| formula | space group | case | theory | remark | result | measured |
|---|---|---|---|---|---|---|
| Li2 O4 V1 W1 | P-1 | - | LDA+U | - | density of states within about 0.4 eV of the Fermi level 0.322 states/eV per atom | - |
| ordered Mg0.5Zn0.5Al2O4 | I-4m2 | substitutional In impurity at the Al site (In_{Al}), 1 in 8 | MACE-MPA-0+D3(BJ) (machine-learned potential) | - | substitution energy 4.64 eV | - |
| ordered Ga0.5Al0.5N(11-20) surface | P3m1 | 6.3 Å film | GGA-PBE | - | calculated band gap 2.17 eV | - |
| In1 O14 Sc3 Si4 | C2 | - | GGA-PBEsol | doubtful | hole mass (harmonic mean over directions) 2.916 m_e | - |
| ordered Cs2Sn0.5Ge0.5I0.5Cl5.5 | Cm | - | DFT-LDA | - | electron effective mass 0.52 electron masses | - |
| ordered Cd0.5Zn0.5O(0 1 0) surface | Pmn21 | 18.3 Å film | GGA-PBE | - | work function 5.50 eV | - |
| ordered Sc0.5Al0.5N(0 1 0) surface | Pmmn | 4.4 Å film | HSE06 hybrid DFT | - | calculated smallest direct gap 2.790 eV | - |
| Ca2 O4 Sn1 | Pbam | - | DFT-LDA | - | formation energy -2.92 eV per atom | - |
| Al2 As3 Ga1 Mg1 Mn6 | P-6m2 | - | DFT-LDA | - | density of states within about 0.4 eV of the Fermi level 0.787 states/eV per atom; spin polarisation near the Fermi level 14.93 %; largest spin moment on one atom 1.833 μB | - |
| Ba2ZnSb2 | Ibam | - | GGA-PBE | - | density 5.270 g/cm³; mean distance to the nearest neighbour 3.045 Å; lattice constant a 7.280 Å; lattice constant b 14.31 Å; lattice constant c 7.061 Å; mean distance from Sb to its 2 nearest neighbours 2.810 Å | a = 7.192, b = 14.133, c = 6.96 Å (200 K, diffraction, on the paper's own axes) |
| Al2 O3 | R3m | substitutional Si impurity at the Al site (Si_{Al}) (6-fold site), 1 in 14 | WC | doubtful: it includes the strain energy of another functional's geometry | substitution energy 4.43 eV | - |
| zinc-blende CuCl | F-43m | (110) surface, 11.2 Å film | r²SCAN+D3(BJ) | - | electron affinity 3.73 eV | - |
| Ga1 S1 | R-3m | neutral F interstitial (F_{i}), under +2.4% of biaxial strain in the (0001) plane, 64-atom cell, S-rich | DFT-LDA | doubtful: it includes the strain energy of another functional's geometry | formation energy -2.61 eV | - |
| K2 S3(1 0 0) surface | Cmc21 | 14.3 Å film | PBE0@PBE | - | electron affinity 2.64 eV | - |
| half-Heusler YPtSb | - | - | GGA-PBEsol | - | formation energy -1.24 eV per atom | - |
| Si | C2/m | neutral single vacancy (V_{Si}) (site 4 of 4), 48-atom cell | HSE06 hybrid DFT | doubtful | net spin moment of the cell 0.020 μB | - |
| Ge1 Li2 O3 | Cmc21 | - | PBE+D3 | doubtful: it includes the strain energy of another functional's geometry | formation energy -2.00 eV per atom | - |
| Au2 P3 | C2/m | substitutional Cd impurity at the Au site (Cd_{Au}) (2-fold site), 1 in 12 | PET-OMat-S (machine-learned potential) | - | substitution energy 0.30 eV | - |
| Al8 Cu4 Y1 | Immm | - | GGA-PBEsol | - | density of states within about 0.4 eV of the Fermi level 0.269 states/eV per atom | - |
| Ge2PbC3 | P3m1 | sheet, 2 layers | rev-vdW-DF2 | doubtful | cleavage energy 0.45 J/m² | - |
| tetragonal Na3SbS4 | P-421c | - | HSE06@PBE | - | calculated band gap 2.93 eV | - |
| 1T-TaS2 | P-3m1 | isolated sheet, 3 layers | GGA-PBE | - | density of states within about 0.2 eV of the Fermi level 0.483 states/eV per atom | - |
| ordered PbSe0.5Te0.5(11-20) surface | R-3m | 4.4 Å film | GGA-PBE | - | calculated band gap 1.27 eV | bulk PbSe0.5Te0.5 (alloy, Fm-3m): band gap = 0.3 eV (300 K, optical gap) |
| zinc-blende SnC | F-43m | (110) surface, 5.4 Å film, hydrogen-capped | GGA-PBE | - | calculated smallest direct gap 2.496 eV | - |